crystal; symmetry; system; method; remark; result; lab value
TiPtSi; F-43m; -; DFT (PBE); -; "lattice constant a 5.899 Å; density 8.768 g/cm³; mean distance to the nearest neighbour 2.554 Å; shortest distance from Pt to its first shell of neighbours 2.554 Å; longest distance from Pt to its first shell of neighbours 2.554 Å"; -
NiMo2; I4/mmm; -; DFT (PBEsol); -; lowest optical phonon at the zone centre (negative if imaginary) 137.3 cm⁻¹; -
NbBGe2; R3m; -; WC; -; "density of states within about 0.2 eV of the Fermi level 0.325 states/eV per atom; mean Fermi velocity 6.601 10⁵ m/s"; -
MgZn2O3; P3m1; -2.4% biaxial strain in the (0001) plane; DFT (PBEsol); -; mean electron effective mass 0.23 electron masses; -
PbBeS2; I4/mcm; -; DFT (r2SCAN); -; "density 6.022 g/cm³; mean distance to the nearest neighbour 2.392 Å; lattice constant a 7.135 Å; lattice constant c 6.074 Å; mean distance from the Be site to its 4 nearest neighbours 2.177 Å"; -
GaBP2; P3m1; -; PBE+D3; -; formation energy -0.17 eV per atom; -
Sr2ZrPbO6; P4/mmm; -; AM05; -; formation energy -2.48 eV per atom; -
cubic perovskite KMnF3; Pm-3m; spins alternating (110) planes; rev-vdW-DF2+U; doubtful: it includes the strain energy of another functional's geometry; energy relative to the ferromagnetic start -9.55 meV per Mn atom; -
ordered Ag2Se0.25S0.75; Pm-3m; -; DFT (PBE); -; lowest optical phonon at the zone centre (negative if imaginary) -31.53 cm⁻¹; -
ThCr2Si2-type PrCo2Si2; I4/mmm; -0.8% biaxial strain in the (001) plane; CHGNet 0.3.0 (machine-learned potential); -; "energy relative to the unstrained cell 0.870 meV/atom; mean in-plane stress, positive in tension -1.147 GPa"; -
CdGeI6; -; two-dimensional crystal; DFT (PBEsol); -; ionization potential 6.06 eV; -
B1 yttrium mononitride; -; -; DFT (r2SCAN); -; theoretical smallest direct gap 1.004 eV; smallest direct gap 1.45 eV (powder, optical absorption edge)
NaCl-type cerium phosphide; -; -; DFT (PBE); -; theoretical band gap 0.00 eV; -
Co3PtSi4; R3; at 4 GPa; DFT (PBEsol); -; "lattice constant a 6.314 Å; lattice constant c 7.843 Å; density 8.909 g/cm³; mean distance to the nearest neighbour 2.331 Å; mean distance from the Pt site to its 13 nearest neighbours 2.597 Å"; -
ZnSiN2 (zinc silicon nitride); R3m; -; SevenNet-0 (machine-learned potential); -; "elastic constant C44 62.82 GPa; Poisson's ratio (Hill average) 0.310; longitudinal speed of sound in a polycrystal 7.751 km/s; transverse speed of sound in a polycrystal 4.071 km/s; elastic Debye temperature 612.8 K"; -
TiSTe; -; two-dimensional crystal, εxx = +3%, other strain components zero, x ∥ shortest lattice vector; DFT (r2SCAN); -; "energy relative to the unstrained cell 6.560 meV/atom; uniaxial stress, positive in tension 1.858 N/m"; -
B1 yttrium antimonide; -; -; DFT (PBE); -; volume 29.9 Å³ per atom; volume 29.28 Å³/atom (diffraction)
rutile-type vanadium(II) fluoride; -; +1% biaxial strain parallel to (001), zero out-of-plane strain; DFT (PBE); -; mean electron effective mass 0.56 electron masses; -
InLiSe; P4/mmm; -; DFT (PBEsol); -; "elastic constant C13 -1.09 GPa; elastic constant C33 134.6 GPa; elastic constant C44 5.33 GPa"; -
Ga4Al2P3As3; P3m1; -; GFN1-xTB (tight binding); -; "shear modulus (Hill average) 31.23 GPa; Young's modulus (Hill average) 79.55 GPa; elastic constant C11 106.3 GPa; elastic constant C12 43.14 GPa; elastic constant C13 25.22 GPa; elastic constant C33 127.4 GPa"; -
Ga3PAs2; Pmn21; -; hybrid DFT (HSE06); -; theoretical band gap 1.85 eV; -
CeNi2Ga2; I4/mmm; -; DFT (r2SCAN); doubtful; largest spin moment on one atom 0.840 μB; -
GeAsSe; -; sheet, +1% biaxial strain in its plane; PET-MAD-S 1.6+D3(BJ) (machine-learned potential); without LO-TO splitting; highest zone-center phonon frequency 310 cm⁻¹; -
Sc3CdB; Pm-3m; pressure: 6 GPa; PET-OMat-S (machine-learned potential); -; volume 19.4 Å³ per atom; -